First-principles data

When NpPuB₄ (#191) is calculated with r2SCAN, the largest atomic moment is 4.35 μB, the magnetisation is 0.81 T, the size of the spin polarisation at Fermi level is 28 % and the lead of parallel spins over the best other order is -34 meV per magnetic atom.

When orthorhombic CaVO₃ (#62) is calculated with r2SCAN, the largest atomic moment is 0.81 μB and the magnetisation is 0.22 T.

We ran r²SCAN+rVV10 on AgFe₂InTe₄ (#121) and found that its largest atomic moment is 3.28 μB, its magnetisation is 0.00 T and its lead of parallel spins over the best other order is -116 meV per magnetic atom.

When Ti₅Sb (#65) is calculated with r2SCAN, the largest atomic moment is 0.87 μB, the magnetisation is 0.00 T, the size of the spin polarisation at Fermi level is 0.00 % and the lead of parallel spins over the best other order is -8 meV per magnetic atom.

When CrMoS₄ (#187) is calculated with r²SCAN+rVV10, the largest atomic moment is 1.65 μB, the magnetisation is 0.00 T, the size of the spin polarisation at Fermi level is 0.00 % and the lead of parallel spins over the best other order is -177.4 meV per magnetic atom.

When MnAu2 (I4/mmm) is measured, the ordered moment is 3.6 μB (powder, for Mn, 0 K, neutron diffraction) and the saturation moment per atom is 1.13 μB (tetragonal, in a saturating field, field-induced ferromagnetic state, fields up to 300 kOe, pulsed-field magnetization). When MnAu₂ (#139) is calculated with r2SCAN (remark: the magnetic order is undecided), the largest atomic moment is 4.15 μB, the magnetisation is 0.98 T, the size of the spin polarisation at Fermi level is 14 % and the lead of parallel spins over the best other order is 2.1 meV per magnetic atom.

We ran r2SCAN on Fe₅Ge₂ (#12) and found that its largest atomic moment is 2.74 μB, its magnetisation is 1.75 T, its size of the spin polarisation at Fermi level is 39 % and its lead of parallel spins over the best other order is 73 meV per magnetic atom.

We ran r²SCAN+U on FeTa₂S₆ (#162) and found that its largest atomic moment is 3.51 μB, its magnetisation is 0.00 T and its lead of parallel spins over the best other order is -21 meV per magnetic atom.

When CdCrO(PO₄) (#15) is calculated with HSE06, the largest atomic moment is 2.35 μB, the magnetisation is 0.00 T and the lead of parallel spins over the best other order is -26 meV per magnetic atom.

In the lab, Fe2N (Pbcn) shows an ordered moment of 0.06 μB (for Fe, average moment per Fe). In the lab, Fe2N (ζ, Pbcn) shows a saturation moment per atom of 0.033 μB (0 K). We ran r2SCAN on Fe₂N (#2) and found that its largest atomic moment is 2.90 μB, its magnetisation is 1.19 T, its size of the spin polarisation at Fermi level is 33 % and its lead of parallel spins over the best other order is -45.9 meV per magnetic atom.

We ran r2SCAN on Fe₃Al₂ (#166) and found that its largest atomic moment is 2.34 μB, its magnetisation is 1.09 T, its size of the spin polarisation at Fermi level is 22 % and its lead of parallel spins over the best other order is 4 meV per magnetic atom.

When ordered K₀.₅Li₀.₅FeSi₂O₆ (#5) is calculated with r²SCAN+U, the largest atomic moment is 4.01 μB, the magnetisation is 0.00 T and the lead of parallel spins over the best other order is -11 meV per magnetic atom.

We ran r2SCAN on Fe₃Ru (#187) and found that its largest atomic moment is 3.06 μB, its magnetisation is 0.00 T, its size of the spin polarisation at Fermi level is 0.00 % and its lead of parallel spins over the best other order is -61 meV per magnetic atom.

We ran r2SCAN on LaFeSi (#129) and found that its largest atomic moment is 2.42 μB, its magnetisation is 0.00 T, its size of the spin polarisation at Fermi level is 0.00 % and its lead of parallel spins over the best other order is -152 meV per magnetic atom.

We ran r2SCAN on Cr₂Rh₅ (#15) and found that its largest atomic moment is 2.69 μB, its magnetisation is 0.00 T, its size of the spin polarisation at Fermi level is 0.00 % and its lead of parallel spins over the best other order is -107 meV per magnetic atom.

When MnAu₇ (#139) is calculated with r2SCAN (remark: the magnetic order is undecided), the largest atomic moment is 4.35 μB, the magnetisation is 0.38 T, the size of the spin polarisation at Fermi level is 1 % and the lead of parallel spins over the best other order is 3 meV per magnetic atom.

When Fe₄Ni₁₅Si (#123) is calculated with r2SCAN (remark: the magnetic order is undecided), the largest atomic moment is 3.22 μB, the magnetisation is 1.20 T, the size of the spin polarisation at Fermi level is 54 % and the lead of parallel spins over the best other order is 3 meV per magnetic atom.

When B1 CeN is calculated with r2SCAN (remark: the magnetic order is undecided), the largest atomic moment is 0.60 μB, the magnetisation is 0.25 T, the size of the spin polarisation at Fermi level is 66 % and the lead of parallel spins over the best other order is 3 meV per magnetic atom.

We ran r2SCAN on V₃Co₂₀B₆ (#225) and found that its largest atomic moment is 1.47 μB, its magnetisation is 0.90 T and its size of the spin polarisation at Fermi level is 50 %.

When SrBiMn₂O₆ (#107) is calculated with r2SCAN, the largest atomic moment is 2.95 μB, the magnetisation is 0.70 T, the size of the spin polarisation at Fermi level is 100 % and the lead of parallel spins over the best other order is 38 meV per magnetic atom.

When Gd₆NiTe₂ (#189) is calculated with r2SCAN, the largest atomic moment is 7.48 μB, the magnetisation is 2.25 T, the size of the spin polarisation at Fermi level is 12 % and the lead of parallel spins over the best other order is 31 meV per magnetic atom.

When Nb8Mn (I4/mmm) is calculated with r2SCAN, the largest atomic moment is 3.11 μB, the magnetisation is 0.11 T, the size of the spin polarisation at Fermi level is 20 % and the lead of parallel spins over the best other order is 10.7 meV per magnetic atom.

We ran r2SCAN on Zr₃Mn₄Si₄ (#71) and found that its largest atomic moment is 2.97 μB, its magnetisation is 0.00 T, its size of the spin polarisation at Fermi level is 0.00 % and its lead of parallel spins over the best other order is -67 meV per magnetic atom.

We ran r²SCAN+U on Ca₄MnO₅ (#12) and found that its largest atomic moment is 4.35 μB, its magnetisation is 0.00 T and its lead of parallel spins over the best other order is -2 meV per magnetic atom.

When La₂Mn₃Cu₉As₇ (#174) is calculated with r2SCAN (remark: the magnetic order is undecided), the largest atomic moment is 4.13 μB, the magnetisation is 0.17 T, the size of the spin polarisation at Fermi level is 21 % and the lead of parallel spins over the best other order is -101 meV per magnetic atom.

When Co₂VSe₃ (#194) is calculated with r2SCAN (remark: the magnetic order is undecided), the largest atomic moment is 2.11 μB, the magnetisation is 0.00 T and the size of the spin polarisation at Fermi level is 0.00 %.

We ran r2SCAN on TiSe (#62) and found that its largest atomic moment is 0.46 μB, its magnetisation is 0.00 T, its size of the spin polarisation at Fermi level is 0.00 % and its lead of parallel spins over the best other order is -9 meV per magnetic atom.

In experiments on Ni0.5Pt0.5 (alloy, Fm-3m), the ordered moment is 0.28 μB (for Ni, magnetic diffuse neutron scattering). In experiments on NiPt (disordered, Fm-3m), the saturation moment per atom is 0.25 μB (disordered, vibrating sample magnetometer). When CuAu-type NiPt is calculated with r2SCAN, the largest atomic moment is 0.97 μB, the magnetisation is 0.57 T, the size of the spin polarisation at Fermi level is 61 % and the lead of parallel spins over the best other order is 37.4 meV per magnetic atom.

We ran r2SCAN on Fe5B6 (Cmmm) and found that its largest atomic moment is 1.90 μB, its magnetisation is 1.22 T, its size of the spin polarisation at Fermi level is 44 % and its lead of parallel spins over the best other order is 7 meV per magnetic atom.

We ran r²SCAN+U on SnVO₂ (#12) (remark: the magnetic order is undecided) and found that its largest atomic moment is 1.54 μB, its magnetisation is 0.00 T, its size of the spin polarisation at Fermi level is 0.00 % and its lead of parallel spins over the best other order is -2 meV per magnetic atom.

Measurements on CoTiO3 (R-3) find an ordered moment of 3.08 μB (for Co, at 1.5 K, by neutron diffraction, on a powder). We ran r²SCAN+U on CoTiO3 (R-3) and found that its largest atomic moment is 2.59 μB, its magnetisation is 0.00 T and its lead of parallel spins over the best other order is -3 meV per magnetic atom.

We ran r2SCAN on Ag₅V₁₂O₃₂ (#8) (remark: the magnetic order is undecided) and found that its largest atomic moment is 0.17 μB, its magnetisation is 0.02 T, its size of the spin polarisation at Fermi level is 100 % and its lead of parallel spins over the best other order is 0.0 meV per magnetic atom.